First-principles data

Task: estimate the r2SCAN result for interstitial H in YPd2Si2 (I4/mmm).
Answer: H–host binding energy for a single guest atom -0.54 eV, excess volume of the cell with one added H atom over the pristine cell 2.3 Å^3 and ΔM_tot of the cell on adding one H atom 0.00 μB

Task: estimate the r2SCAN result for Mo₃₂Si₁₆S (I4̄2m) (without spin polarization).
Answer: cell volume per atom 15 Å³/atom

Q: What does r2SCAN give for the (112̄0) surface plane of In₃Rh₂Y₃ (P6̄2m)?
A: The surface energy is 1.2 J/m2.

Q: What does r2SCAN with the RPA's correction give for the neutral V_Pd defect in Pd₂Si (palladium silicide) (Fm3̄m)?
A: The palladium vacancy energy E_vac with the random-phase approximation (RPA) correction is 1.97 eV.

Q: What does r2SCAN+rVV10 give for MgZnTi2O6 (R3)?
A: The incompressibility is 190 GPa.

Task: estimate the r2SCAN result for the (313̄) surface plane of Cu₄K₂S₃ (C2/m) (remark: perhaps lowered by a distortion).
Answer: surface energy 0.4 J/m2

Q: What does the study of adsorption in HSE06 (starting from r2SCAN's structures) give for the (116) surface of Ca2TiPt7P3 (I-4m2)?
A: The adsorption energy E_ads of CO calculated with the HSE06 hybrid functional is -0.974 eV.

Q: What does r2SCAN+rVV10 give for chalcopyrite SnBeAs₂?
A: The density is 5.24 g cm⁻³, the energy above the convex hull of competing phases is -77 meV atom⁻¹ and the cohesive energy is 3.62 eV/atom.

Task: estimate the r2SCAN result for the (111) surface plane of Ir₃Nb (Pm3̄m).
Answer: surface energy 2.8 J/m2

Task: estimate the r2SCAN result for the (101̄1) surface plane of K₃TlTe₂O₆ (P3̄).
Answer: surface energy 0.2 J/m2

Q: What does HSE06 give for Zr₈Sc₂O₁₉ (P4̄m2)?
A: The computed minimum vertical gap between the valence and conduction bands is 4.26 eV.

Q: What does r2SCANh give for GaSc₁₈Y₈N₂₇ (P3m1)?
A: The density is 4.93 g cm⁻³ and the energy above the convex hull of competing phases is 83 meV atom⁻¹.

Q: What does r2SCAN give for Al₆Rh₅Fe (Immm)?
A: The E_f is -1.0 eV/atom.

Task: estimate the the study of doping limits (r2SCAN+rVV10, against HSE06's band edges) result for PbSnTeSe (R3m).
Answer: n-type doping limit below the conduction band minimum 0.15 eV, p-type doping limit above the VBM -0.58 eV and larger of the n-type and p-type doping limits 0.15 eV

Q: What does the study of a defect (r2SCAN, against HSE06's band edges) give for the Sb_S defect in ordered GeSe₀.₇₅S₀.₂₅ (Pmn2₁)?
A: The formation energy of the defect with the Fermi level at mid-gap, under growth conditions that favour it is 0.33 eV.

Q: What does r2SCAN+rVV10 give for rock-salt ScSe (Fm-3m)?
A: The cell volume per atom is 20 Å³/atom.
Measurements on ScSe (Fm-3m) find a volume of 20.09 Å³/atom (diffraction).

Q: What does r2SCAN+rVV10 give for antiperovskite PbCa₃O (Pm3̄m)?
A: The cell volume per atom is 22 Å³/atom.
As measured, it has a volume of 22.77 Å³/atom (diffraction).

Q: What does r2SCAN give for Ni₄Dy₃Si₄ (Immm)?
A: The cell volume per atom is 16 Å³/atom.

Task: estimate the r2SCAN result for Mg2ZnSe2S (Cmc21).
Answer: shear modulus G 21 GPa and Young's modulus E 57 GPa

Task: estimate the r2SCAN+rVV10 result for the (310) surface plane of ZrSc₄O (C2/c).
Answer: surface energy 1.6 J/m2

Q: What does HSE06 give for WBa₃N₄ (Pbca)?
A: The computed minimum vertical gap between the valence and conduction bands is 2.93 eV.

Q: What does r2SCAN give for Bi2GeO5 (Cmc21)?
A: The cell volume per atom is 15 Å³/atom.
Measurements on it find a volume of 14.46 Å³/atom (diffraction).

Task: estimate the r2SCAN+rVV10 result for MnMgF₅ (P1̄).
Answer: incompressibility 58 GPa

Q: What does HSE06 give for W₈HfLu₇O₃₂ (C2)?
A: The cell volume per atom is 12 Å³/atom.

Task: estimate the r2SCAN result for antifluorite magnesium silicide.
Answer: E_f -0.2 eV/atom
Experiment gives Mg2Si (Fm-3m) a formation enthalpy of -63.59 kJ/mol (cubic).

Task: estimate the r2SCAN result for TaCu₂TlS₄ (Ama2).
Answer: DOS effective mass of electrons m_de 3.32 m_0, valence-band DOS effective mass 2.55 m_0, smallest vertical gap to the next band up among states near the conduction band edge 0.00 eV, minimum directional electron effective mass 0.99 m_0, largest principal value of the conduction-band effective mass tensor 2.79 m_0 and splitting between the spin-up and spin-down conduction band minima 0.00 eV

Q: What does r2SCAN+U+rVV10 give for murdochite-type MnNi₆O₈ (remark: the magnetic order is undecided)?
A: The maximum on-site magnetic moment is 2.66 μB, the saturation magnetic polarisation J_s is 0.24 T and the energetic preference for ferromagnetism over the lowest-lying alternative ordering is -96 meV per magnetic atom.

Q: What does r2SCAN+rVV10 give for Ga₃Ba₂Ge (P6̄m2)?
A: The cell volume per atom is 28 Å³/atom.

Q: What does r2SCAN+rVV10 give for the (110) surface plane of LaP₃O₉ (lanthanum metaphosphate) (C222₁)?
A: The ionization potential (IP) is 6.7 eV.

Task: estimate the HSE06 result for SrO₃ (Aea2).
Answer: computed minimum vertical gap between the valence and conduction bands 4.50 eV

Task: estimate the r2SCAN+rVV10 result for Bi₈Zn₃La₄ (I4̄2m).
Answer: magnetic moment 0.0 Bohr magnetons per atom

Q: What does r2SCANh give for PbMg7Zn4O12 (P3m1)?
A: The computed band gap is 2.4 eV.